## potassium hexafluorostannate (K2SnF6) (space group P-31m)
DFT-PBEsol results
remark: without LO-TO splitting
highest-frequency Γ mode without LO–TO splitting: 546 cm^-1

## HfTi2Se6 (space group P-31m)
BEEF-vdW results
enthalpy of formation: -1.2 eV per atom

## Al2PSbO8 (space group Cmmm)
DFT (LDA) results
calculated lowest direct bandgap: 2.117 eV

## ordered Si0.5Sn0.5 (space group Imm2), -4.5% uniaxial strain along [001]
DFT-HSE06 results
calculated energy band gap: 0.2 eV

## Cs2CaH2F2 (space group I4/mmm)
PBE0+SOC results
calculated lowest direct bandgap: 5.274 eV
G_VRH: 13.76 GPa
Young's modulus E in the Hill approximation: 34.41 GPa
elastic tensor component C11: 60.67 GPa
elastic tensor component C12: 15.98 GPa
elastic tensor component C13: 9.32 GPa

## galena (lead sulfide) (space group Fm-3m), -0.5% uniaxial strain along [110]
DFT-HSE06 results
volume per atom: 27 A^3/atom
measured: unstrained PbS (Fm-3m): volume 26.06 Å³/atom (250 K, diffraction)

## TaFeNiAl (space group I-4m2)
DFT-PBEsol results
volume per atom: 13 A^3/atom

## CuNbAl2 (space group P4/mmm)
DFT-HSE06 results
calculated energy band gap: 0.0 eV

## Ag2BiGaSe4 (space group I-4)
DFT-HSE06 results
enthalpy of formation: -0.4 eV per atom

## CsBaBr3 (space group Pnma)
DFT-PBEsol results
calculated lowest direct bandgap: 4.371 eV

## Cd2Zn4S2TeSe3 (space group C2)
DFT-PBEsol results
enthalpy of formation: -0.6 eV per atom

## GaAl3P3As (space group Amm2)
DFT-PBEsol results
remark: without LO-TO splitting
highest-frequency Γ mode without LO–TO splitting: 428 cm^-1